DFT (PBEsol) run on Ca6SeTe3S2 [C2] finished: bulk elastic modulus = 47 GPa
PET-OMAD-S (machine-learned potential) run on InAlGaP3 [Cc] finished: heat of formation = -0.38 eV/atom
optPBE-vdW run on Ag2Au2Al [C2/m] (remark: doubtful: it relaxed to a cell whose proportions differ from the given one's by over 8%) finished: calculated energy band gap = 0.00 eV
DFT (PBEsol) run on SrPbCl4 [R-3m], 1 + 1 superlattice finished: theoretical density = 4.384 g/cm³, ⟨d_NN⟩ = 2.990 Å, a-axis lattice constant = 4.896 Å, c-axis length = 23.90 Å, average distance between Sr and its 8 nearest neighbours = 2.995 Å, average distance between Pb and its 8 nearest neighbours = 2.994 Å
HISS run on TiAg2Sb [P4/mmm] finished: bulk elastic modulus = 105 GPa
PET-OMAD-S (machine-learned potential) run on ScAg [Cmcm] finished: atomic volume = 19.8 Å3/atom; vs experimental value: ScAg (Pm-3m): volume 19.86 Å³/atom (diffraction)
DFT (r2SCAN) run on baddeleyite-type NbNO, +1.5% biaxial strain in the (010) plane (remark: without LO-TO splitting) finished: highest phonon wavenumber at q = 0 (without LO–TO splitting) = 802 cm-1
PET-MAD-S 1.6 (machine-learned potential) run on NaLi5H4At2 [C222] finished: atomic volume = 16.1 Å3/atom
DFT (r2SCAN) run on Zr3Rh2AuAl3 [P-62m] finished: resistivity ρ at 300 K = 30.6 μΩ-cm
DFT-LDA run on IrPtSn4 [P4/mmm], -0.8% biaxial strain in the (001) plane finished: atomic volume = 21.4 Å3/atom
DFT (PBEsol) run on TiTaAgAl [Pmmm] (remark: doubtful: it relaxed to a cell whose proportions differ from the given one's by over 8%) finished: bulk elastic modulus = 147 GPa
DFT (r2SCAN) run on Cs4IF3 [Pm-3m] finished: theoretical density = 3.750 g/cm³, ⟨d_NN⟩ = 3.409 Å, a-axis lattice constant = 6.817 Å, average distance between F and its 6 nearest neighbours = 3.409 Å, average distance between I and its 6 nearest neighbours = 3.409 Å
MACE-MPA-0+D3(BJ) (machine-learned potential) run on AlAsSiSe [P3m1] finished: atomic volume = 23.8 Å3/atom
DFT (PBEsol) run on CaMn2P2 [P-3m1] finished: atomic volume = 16.1 Å3/atom
MACE-MPA-0 (machine-learned potential) run on CrCu2Pd [P4/mmm] finished: bulk elastic modulus = 135 GPa
DFT (PBEsol) run on ZnSnSeO6 [P312] finished: heat of formation = -1.11 eV/atom
PET-MAD-S 1.6 (machine-learned potential) run on AuSn2In [P4/mmm] finished: bulk elastic modulus = 61 GPa
DFT (r2SCAN) run on BeZn4S5 [I-4m2], +1.2% biaxial strain in the (001) plane finished: E_strained − E_unstrained = 1.735 meV per atom, direction-averaged in-plane stress σ_ip (positive for tension) = 1.237 GPa
SOGGA run on NiTa7 [P4/mmm] finished: atomic volume = 16.7 Å3/atom
r2SCAN+D3(BJ) run on FrCsIn2S4 [C2] finished: electron effective mass m* = 0.32 m₀
DFT (r2SCAN) run on Rb2BaSrSb2 [P-4m2] finished: low-frequency dielectric constant = 9.2
TM run on NbB4 [P63/mmc] finished: atomic volume = 8.6 Å3/atom
rev-vdW-DF2 run on AsSeCl [R3m] finished: stiffness matrix element C13 = 12.34 GPa, stiffness matrix element C33 = 35.65 GPa, stiffness matrix element C44 = 8.23 GPa, Voigt-Reuss-Hill Poisson ratio ν_VRH = 0.274
PBEsol0 run on Hg4CdS5 [I-4m2] finished: calculated energy band gap = 1.10 eV
DFT (r2SCAN) run on CsBrI2 [R-3m] (remark: doubtful) finished: direction-averaged hole mass m_h (harmonic mean) = 1.630 m₀
MACE-MPA-0 (machine-learned potential) run on Sc3CoAl3Ge2 [P-62m] finished: stiffness matrix element C44 = 89.07 GPa, Voigt-Reuss-Hill Poisson ratio ν_VRH = 0.244, polycrystalline longitudinal sound velocity = 6.596 km s⁻¹, v_t (polycrystal) = 3.837 km s⁻¹, Debye temperature from elastic constants = 494.6 K
DFT (PBEsol) run on NaTlCdSe2 [C2/m] finished: bulk elastic modulus = 27 GPa
vdW-DF3-opt1 run on La4AsPI4 [C2/m] finished: atomic volume = 35.0 Å3/atom
DFT (PBEsol) run on AuRh [P-6m2] finished: frequency of the lowest Γ-point optical mode (negative values denote imaginary frequencies) = 74.71 cm-1
DFT (r2SCAN) run on Be2Si [Fm-3m] finished: frequency of the lowest Γ-point optical mode (negative values denote imaginary frequencies) = 370.4 cm-1
DFT-LDA run on Zr3S3Se2Te [Cm] finished: DOS within ~0.2 eV of E_F = 0.115 states/eV per atom
DFT (r2SCAN) run on SrPbF6 [P312] finished: electron effective mass m* = 1.04 m₀